DFT results

## trigonal Zn2Hg2SSe3 in P3m1, trigonal, same cell size and shape as Cd2Hg2SSe3
DFT-PBEsol results
K0: 33 GPa

## rhombohedral Co2PtAl4 in R-3m, rhombohedral
EAM (force field) results
remark: without LO-TO splitting
highest Γ-point phonon frequency: 293 cm⁻¹

## trigonal Cu2SnBi in P3m1, trigonal
SevenNet-l3i5 (machine-learned potential) results
E_form: 0.05 eV per atom

## Cu3Au-type TiPt3, uniaxial strain ∥ [001]: -0.5%
TPSS results
theoretical band gap Eg: 0.00 eV

## orthorhombic Cu2PtNiAl4 in Imma, orthorhombic
MACE-MPA-0 (machine-learned potential) results
mean atomic volume: 13.2 A^3/atom

## tetragonal LiAg4Zn4 in I4/mmm, tetragonal
MACE-MPA-0 (machine-learned potential) results
wavenumber of the lowest-lying optical phonon at the Brillouin zone centre (negative if imaginary): 73.27 cm⁻¹

## trigonal Zr6Ge2N in P-31m, trigonal, +2% equibiaxial strain in (11-20)
DFT-HSE06 results
theoretical band gap Eg: 0.00 eV

## rock-salt cadmium oxide, +1% equibiaxial strain in (001)
DFT (LDA) results
mean atomic volume: 12.8 A^3/atom
experiment: unstrained CdO (Fm-3m): volume 12.94 Å³/atom (diffraction)

## BaSrTl2I6 in R3, +1.5% uniaxial strain along [0001]
PBEsol+D3 results
remark: doubtful: it relaxed to a cell whose proportions differ from the given one's by over 8%
theoretical band gap Eg: 3.31 eV

## rhombohedral NaAlS2 in R-3m, rhombohedral
PET-OMat-S (machine-learned potential) results
E_form: -0.95 eV per atom

## rhombohedral Zn2LaBiO6 in R-3, rhombohedral
DFT-PBEsol results
mean atomic volume: 14.2 A^3/atom

## NiAgGa4 in P4/mmm
DFT-r2SCAN results
E_form: -0.15 eV per atom

## rhombohedral CsBiSe2 in R3m, rhombohedral
DFT-HSE06 results
mean atomic volume: 34.2 A^3/atom

## rhombohedral Sc2TiInO6 in R3, rhombohedral, at a pressure of 6 GPa
LAK results
density of states within about 0.2 eV of the Fermi energy: 0.359 states/eV per atom
near-EF spin polarization: 100 %
largest local magnetic moment (spin contribution): 0.787 μ_B

## tetragonal Mg4RuAu3 in P4/mmm, tetragonal
DFT-PBEsol results
mean atomic volume: 16.6 A^3/atom

## Nb2MnFeIr2Al2 in P-4m2
DFT-HSE06 results
remark: doubtful: the cell isn't fully relaxed
mean atomic volume: 14.1 A^3/atom